With r2SCAN+rVV10, we obtain for triclinic C₆H₇NS in P-1, #2 an energy above hull of 179 meV/atom, a cohesive energy of 4.73 eV/atom and a density of 1.41 g/cm³. With r2SCAN, we obtain for monoclinic Mo₃NbTa in C2/m, #12 a volume of 16 Å³/atom. With r2SCAN, we obtain for cubic Cu₁₃Fe₂Ge₂S₁₆ in P-43m, #215 a nearest neighbours (Fe–S) of 2.23 Å, a nearest neighbours (Cu–S) of 2.25 Å and a nearest neighbours (Ge–S) of 2.25 Å. With r2SCAN, we obtain for tetragonal AgOSc₃ in I4/mcm, #140 a volume of 17 Å³/atom. Calculations on D019 Al₃Y with r2SCAN yield a formation energy of -0.5 eV/atom. Measurements on Al3Y (P63/mmc) find a formation enthalpy of -186 kJ/mol, or -0.481 eV per atom (give or take 0.019, at 298 K, by high-temperature Calvet calorimetry). With r2SCAN+rVV10, we obtain for orthorhombic Se₄SnSr₃ in Pmm2, #25 a bulk modulus of 45 GPa. With r2SCAN, we obtain for MgIr2Ga3 in Cmmm a colour CIELAB (L*) of 71, a colour CIELAB (a*) of 5, a colour CIELAB (b*) of 21 and a colour CIELAB (C*) of 22. With r2SCAN, we obtain for trigonal AsBaOZn in P-3m1, #164 an interband ε2 (3 eV) of 3.3 and an interband ε2 (5 eV) of 9.1. With r2SCAN+U, we obtain for orthorhombic Li₂MnO₁₂P₄ in Pnma, #62 a quadrupole coupling size (Mn) of 29.5 MHz and a highest NQR line (Mn) of 7.95 MHz. With r2SCAN+U, we obtain for triclinic BaCoNb₂O₈ in P-1, #2 an elastic constant (C24) of -17.4 GPa, an elastic constant (C25) of 3.4 GPa, an elastic constant (C26) of 7.3 GPa, an elastic constant (C34) of -4.6 GPa, an elastic constant (C35) of 10.5 GPa and an elastic constant (C36) of 11.4 GPa. With r2SCAN, we obtain for tetragonal AuBa₄In₃ in P4/mmm, #123 a magnetic moment of 0.0 μB/atom. With r2SCAN, we obtain for monoclinic Au₄CaGe₂ in C2/m, #12 (remark: metallic, and in good metals electrons carry most of the heat) a bulk over shear modulus of 3.45, a longitudinal sound speed of 3.27 km/s, a transverse sound speed of 1.50 km/s, a mean sound speed of 1.69 km/s, a Debye temperature of 183 K and a minimum lattice thermal conductivity of 0.46 W/(m K). With r2SCAN+rVV10, we obtain for rhombohedral CaIrSrZn in R3m, #160 a computed band gap of 0.0 eV. With r2SCAN, we obtain for tetragonal NbSbTa₂ in P4₂/mmc, #131 an electrons per atom (filled shells, Sb 5p) of 3.4 and a band centre from the Fermi level (filled shells, Sb 5p) of -4.55 eV. With r2SCAN, we obtain for hexagonal PtSiTa in P-62m, #189 a reflectance (450 nm) of 44 %, a reflectance (550 nm) of 45 %, a reflectance (633 nm) of 48 % and a reflectance (650 nm) of 48 %. With r2SCAN+U+rVV10, we obtain for trigonal Cl₆CuNaPu in P-31c, #163 a computed least direct gap of 0.23 eV and a computed band gap with spin-orbit coupling of 0.26 eV.